Calculated properties

CuGaTe$_{2}$ (copper gallium telluride) (R$\bar{3}$m, #166) by PET-MAD-S 1.6 (machine-learned potential) => ΔH$_{f}$ -0.11 eV per atom; vs lab value: CuGaTe2 (I-42d): formation enthalpy -168.2 kJ/mol
Cl1 F5 Fr1 Pt1 (Cm, #8) by r2SCAN-L => volume 20.3 A^3/atom
Al2 Sc3 Zn1 (P4/mmm, #123) by HSEsol => theoretical band gap E$_{g}$ 0.00 eV
ZrNi2Si2 (I4/mmm) by HISS => volume 13.3 A^3/atom; vs lab value: volume 13.61 Å³/atom (diffraction)
Hf1 O6 Zr2 (Cm, #8) by DFT-LDA (remark: doubtful) => hole effective mass (harmonic mean over directions) 1.899 m_0
Ba1 Na2 S2 (I4/mmm, #139) by WC => volume 24.2 A^3/atom
As1 K4 Na2 P1 (P$\bar{6}$m2, #187) by DFT (PBEsol) => electron effective mass 0.11 m_0
Al1 Cu1 Ti1 Zn1 (Pmmm, #47) by HSE06 hybrid DFT (remark: doubtful: it relaxed to a cell whose proportions differ from the given one's by over 8%) => ΔH$_{f}$ -0.23 eV per atom
Pd1 Ru1 Y2 Zn1 (Imm2, #44) by r2SCAN+rVV10 => ΔH$_{f}$ -0.61 eV per atom
Nb1 O10 Ta1 V2 (Amm2, #38) by DFT-LDA => theoretical band gap E$_{g}$ 1.37 eV
Al1 As1 In3 P3 (Amm2, #38), -2.4% biaxial strain in the (010) plane by SCAN+rVV10 => volume 23.9 A^3/atom
Co2 Ni2 Ru1 (R$\bar{3}$m, #166), -0.8% biaxial strain in the (0001) plane by r2SCAN meta-GGA => volume 11.3 A^3/atom
B27 titanium monosilicide, +1% biaxial strain in the (001) plane by HSE06 hybrid DFT => DOS within ~0.2 eV of E$_{F}$ 0.184 states/eV per atom
Nb1 O4 Sr2 (I4/mmm, #139), at 20 GPa by MACE-MPA-0 (machine-learned potential) (remark: without LO-TO splitting) => ω$_{max}$(Γ) 761 cm^-1
Hg1 Pb4 Se3 Te2 (R3m, #160) by r2SCAN meta-GGA => volume 30.2 A^3/atom
LaPdSn (P-62m) by HSE06 hybrid DFT => DOS within ~0.2 eV of E$_{F}$ 0.215 states/eV per atom